## NbAu2 (Cmcm)
rSCAN results
calculated energy gap: 0.00 eV

## Na2Al2STeSe2 (C2), on the lattice of Ag2Al2STeSe2
vdW-DF-cx results
calculated energy gap: 2.85 eV

## delta-WN (P-6m2), +2.25% shear strain between [0001] and [1-100]
HSE results
calculated energy gap: 0.00 eV

## SnSTe (C2/m), -1.6% biaxial strain in the (100) plane
HSE results
calculated energy gap: 0.00 eV

## Cd5Se3Te2 (C2/m)
HSE results
calculated energy gap: 0.00 eV
experiment: CdSe0.6Te0.4 (hexagonal, P63mc): band gap 1.55 eV (film, optical absorption)

## Mg2CdC3N6 (C2/m)
HSE results
calculated energy gap: 4.22 eV

## InGa5B2Sb8 (R3m), uniaxial ε_[11-20] = -3%, ε⊥ = 0
HISS results
calculated energy gap: 0.00 eV

## CsAg2Cl2I (P21/m)
evGW@r²SCAN results
calculated energy gap: 4.57 eV

## ferroelectric LiNbO3, +2% (0001) biaxial strain
HSE results
calculated energy gap: 4.98 eV
experiment: unstrained LiNbO3 (R3c): optical gap 3.79 eV

## ScIn (P4/mmm)
r²SCAN+SOC results
calculated energy gap: 0.00 eV

## Ta4W2Ti3 (P-3m1)
HSE results
calculated energy gap: 0.00 eV

## Ti3GaN2 (P63/mmc)
LDA (VWN) results
calculated energy gap: 0.00 eV